[DFT-r2SCAN] tetragonal Ga1 Pt2 Zn1 (P4/mmm): volume = 14.4 Å³ per atom
[r2SCANh] triclinic Ag16 Cd8 Ge7 Pb1 S32 (P1): energy of formation = -0.46 eV per atom
[DFT-r2SCAN] orthorhombic Al2 Dy1 O6 Sm1 (Pmn2_1): volume = 10.3 Å³ per atom
[DFT-r2SCAN] CaAlBO4 (Pnma): bulk modulus = 150 GPa
[DFT-r2SCAN] orthorhombic ZnSiN2 (0 1 0): surface energy = 2.24 J/m²
[DFT-r2SCAN] orthorhombic B1 Ni1 W1 (2 1 0) (Pnma), no spin: work function = 5.01 eV
[the Bethe-Salpeter equation (on r2SCAN's bands)] monoclinic Ge4 Lu7 O20 Tl1 (Pc), gap: HSE06: binding energy of the lowest singlet exciton by the Bethe-Salpeter equation = 0.742 eV, total oscillator strength of the first bright exciton = 0.12 per nm³, best-polarised oscillator strength of the first bright exciton = 0.4 per nm³, height of the lowest singlet exciton above the lowest triplet = 407.1 meV
[DFT-r2SCAN] Y7ZnS5 (Cmcm): calculated band gap = 0.00 eV
[DFT-r2SCAN] K2NiF4-type Ba2RuO4 (I4/mmm): shear modulus = 58 GPa, Young's modulus = 150 GPa
[DFT-HSE06] cubic Ba6 Ir1 O8 (Fm-3m): calculated band gap = 1.61 eV
[DFT-r2SCAN] monoclinic Ca1 La2 O12 W2 Y2 (C2/m): shear modulus = 59 GPa, Young's modulus = 154 GPa
[r2SCAN+rVV10] rhombohedral Gd4 Ir1 Te3 (R-3m): shear modulus = 34 GPa, Young's modulus = 87 GPa
[DFT-r2SCAN] Ni2Rh2Ga3Sn2 (P4/nmm), (001) surface, no spin: work function = 4.89 eV
[DFT-r2SCAN] monoclinic LuV31C31H (Cm): bulk modulus = 296 GPa
[DFT-r2SCAN] monoclinic Al2 Se3 (Cc): energy of formation = -1.00 eV per atom [measured: formation enthalpy -566.8 kJ/mol (powder, 298 K, tabulated standard enthalpy of formation)]
[a fit to the RPA's screening (on r2SCAN's bands)] monoclinic O3 Sb1 Sr1 (P2_1/c): inverse range of the screening = 1.34 Å⁻¹